Computed values

cubic potassium hexafluoroaluminate, (001) biaxial strain, ε = +2%
functional: HSE06
calculated smallest valence-to-conduction band gap at the same k-point: 8.347 eV
strain energy: 3.237 meV atom⁻¹
average in-plane normal stress (+ tensile, − compressive): 1.843 GPa

CuAu-ordered InGaP2 [P-4m2], +2.4% biaxial strain in the (001) plane, other dimensions held
functional: GGA-PBEsol
calculated smallest valence-to-conduction band gap at the same k-point: 0.653 eV
measured: unstrained Ga0.5In0.5P (alloy, F-43m): band gap = 1.9 eV (298 K, direct, random alloy (disordered Ga/In))

GeSi5 [P2/c, no. 13], (001) biaxial strain, ε = +3%
functional: TPSSh
calculated smallest valence-to-conduction band gap at the same k-point: 0.630 eV

Cs3KRb2Se6 [Imm2, no. 44]
functional: HSE06
calculated smallest valence-to-conduction band gap at the same k-point: 2.472 eV

LaScCu2O4 [P-3m1, no. 164]
functional: DSH
calculated smallest valence-to-conduction band gap at the same k-point: 4.483 eV

ZnHfO3 [R-3, no. 148], 6 GPa
functional: HSE06@PBE
calculated smallest valence-to-conduction band gap at the same k-point: 6.265 eV

CsNa2SbSe4 [I-42m]
functional: GGA-PBEsol
calculated smallest valence-to-conduction band gap at the same k-point: 1.518 eV

Al2SSe2 [Cc]
functional: TPSSh
calculated smallest valence-to-conduction band gap at the same k-point: 3.594 eV

LaTlSeTe [R3m, no. 160]
functional: HSE06
calculated smallest valence-to-conduction band gap at the same k-point: 2.651 eV
G_Hill: 17.51 GPa
Young's modulus E in the Hill approximation: 44.01 GPa
elastic tensor component C11: 58.57 GPa
elastic tensor component C12: 18.00 GPa
elastic tensor component C13: 19.41 GPa

Mg2CdZn4O7 [R3m, no. 160], -4.5% uniaxial deformation along [0001]
functional: r²SCAN
calculated smallest valence-to-conduction band gap at the same k-point: 1.010 eV

ordered Ba0.75Ca0.25S [P4/mmm, no. 123], in the unit cell of Ba3CaSe4
functional: WC
calculated smallest valence-to-conduction band gap at the same k-point: 2.203 eV

B7P3As2Sb2 [R3m]
functional: TASK
calculated smallest valence-to-conduction band gap at the same k-point: 1.451 eV

orthorhombic tridymite (silica) [C2221, no. 20]
functional: AM05
calculated smallest valence-to-conduction band gap at the same k-point: 5.841 eV
measured: SiO2 (P42/mnm): optical gap = 8.75 eV (single crystal, 290 K, optical absorption threshold)

sulfur (S) [P3221, no. 154], +1.5% strain along [0001], no Poisson relaxation
functional: RS-DDH
calculated smallest valence-to-conduction band gap at the same k-point: 3.757 eV

C3H7NO2 [P-1, no. 2]
functional: HSE06+D3
calculated smallest valence-to-conduction band gap at the same k-point: 7.474 eV

Be2Hg2Se3Te [Cm, no. 8]
functional: HSE06
calculated smallest valence-to-conduction band gap at the same k-point: 0.195 eV